First-principles data

## LiInO2 in P4/nmm, +1.5% biaxial strain in the (001) plane
GW (G0W0@PBEsol) results
theoretical band-gap energy: 2.7 eV
experiment: unstrained LiInO2 (tetragonal, I41/amd): band gap 4.0 eV (powder, UV-vis diffuse reflectance)

## cubic O₆ReScSr₂ in Fm-3m
r2SCAN meta-GGA results
theoretical band-gap energy: 0.0 eV

## SrPbTi2O6 in I4mm
revPBE results
theoretical band-gap energy: 2.0 eV
experiment: Pb0.5Sr0.5TiO3 (alloy): optical gap 3.55 eV (film)

## Na4AsBr in I4/mmm, -3% biaxial strain in the (001) plane, other dimensions held
DFT (PBE) results
theoretical band-gap energy: 0.0 eV

## rhombohedral N₄Si₂Zr in R3m
GFN1-xTB (tight binding) results
remark: doubtful: it relaxed to a cell whose proportions differ from the given one's by over 8%
theoretical band-gap energy: 1.2 eV

## SnSi5Ge6 in C2, +3% uniaxial strain along [010], other dimensions held
HSE06@PBE results
theoretical band-gap energy: 0.9 eV

## Ag5CuSn2 in Pm, -1.5% uniaxial strain along [100]
DFT (PBE) results
theoretical band-gap energy: 0.0 eV

## rhombohedral CdO₈SiSnZn₃ in R3m
PBE0 results
theoretical band-gap energy: 3.6 eV